Computed values

monoclinic FrRbK2Cl4 in P2/m, #10 | r2SCAN | calculated band gap 5.29 eV
monoclinic magnesium metavanadate (MgV2O6) in C2/m, #12 | HSE06 | calculated widest gap near the Fermi level 4.253 eV | calculated gap between filled and empty levels 4.253 eV
orthorhombic Ti3Pt3Ge2Si (100) in Imm2, #44, 8.3 Å thick | r²SCAN+SOC (remark: doubtful: it includes the strain energy of another functional's geometry) | surface energy 2.17 J/m2
tetragonal BaMg2Si2 in I4/mmm, #139 | r2SCAN | volume 23.9 Å³/atom; vs lab value: volume 23.98 Å³/atom (diffraction)
tetragonal lithium chloride (LiCl) in P42/mnm, #136, (101) facet, 10.1 Å thick | r2SCAN | surface energy 0.28 J/m2
monoclinic RhPt8Pd2 (100) in C2/m, #12, 13.6 Å thick | r²SCAN+SOC | work function 4.99 eV
CaCdPH in P63mc, (11-20) surface, 4.2 Å film | HISS (remark: doubtful: it includes the strain energy of another functional's geometry) | surface energy 0.68 J/m2
Ba4SnGeBi4 in Cm | r²SCAN+D3(BJ) (remark: doubtful: it includes the strain energy of another functional's geometry) | energy of mixing from Ba2GeBi2 and Ba2SnBi2 in the C2/m structure 2.474 meV/atom
L12 TiPd3, Li-on-Pd substitution, 1/24 substitution | HSE06 | substitution energy 1.28 eV
rhombohedral Sc7CoCl12 in R-3, #148, Ti-on-Sc substitution (next to 5 Cl and 1 Co), 1/14 substitution | PBEsol | calculated gap between filled and empty levels 0.143 eV
Mn2Fe3Pd in C2/m | r2SCAN | net magnetic moment 2.48 μB/atom
cubic RuPdGa2 (110) in Fm-3m, #225, 4.3 Å thick | HSEsol | work function 4.72 eV
tetragonal NbPt9Ga2 in P4/mmm, #123, Ge-on-Ga substitution, 1/4 substitution | PBEsol | density of states within about 0.4 eV of the Fermi level 0.413 states/eV per atom
Ta2WRu in Fm-3m | r2SCAN | lattice constant a 6.379 Å
monoclinic YGaI4 in C2/m, #12 | HSE06 | calculated band gap 1.84 eV
tetragonal La2Pd5P2 in P4/mmm, #123, neutral C interstitial, 36-atom cell, μ_i = μ_i(pure element) | PBEsol | formation energy 1.89 eV